At the r2SCAN+rVV10 level, half-Heusler TiIrAs (F-43m) shows a total magnetic moment per atom of 0.00 Bohr magnetons per atom.

At the HSE06 hybrid DFT level, Cs₂LiAsO₄ (Cmc2₁) shows a total magnetic moment per atom of 0.00 Bohr magnetons per atom.

At the r2SCAN+rVV10 level, kotulskite (palladium monotelluride) (P6₃/mmc) shows a total magnetic moment per atom of 0.00 Bohr magnetons per atom.

According to r2SCAN meta-GGA, Lu7Y2Cu6 (I4/mmm) has a total magnetic moment per atom of 0.00 Bohr magnetons per atom.

According to HSE06+D3, zirconium disulfide (ZrS₂) (P-3m1) has a total magnetic moment per atom of 0.00 Bohr magnetons per atom.

At the r2SCAN meta-GGA level, CaPt₂As₂ (P4/nmm) shows a total magnetic moment per atom of 0.00 Bohr magnetons per atom.

According to r2SCAN meta-GGA, LuMgIn (P-62m) has a total magnetic moment per atom of 0.00 Bohr magnetons per atom.

At the r2SCAN meta-GGA level, Mg₃Co₂Ge₃ (Cmcm) shows a total magnetic moment per atom of 0.00 Bohr magnetons per atom.

Measurements on Fe3GeTe2 (P63/mmc) find a saturation moment per atom of 0.7391 μB (2 K, vibrating-sample magnetometry). According to GGA-PBE, FGT (Fe₃GeTe₂) (P6₃/mmc) has a total magnetic moment per atom of 1.05 Bohr magnetons per atom.

According to HSE06 hybrid DFT, CsCu₂SCl (R-3m) has a total magnetic moment per atom of 0.00 Bohr magnetons per atom.

At the HSE06 hybrid DFT level, Ba₂LaTaO₆ (R-3) shows a total magnetic moment per atom of 0.00 Bohr magnetons per atom.

According to GGA-PBEsol, Sr2AlSi2 (I4/mmm) has a total magnetic moment per atom of 0.00 Bohr magnetons per atom.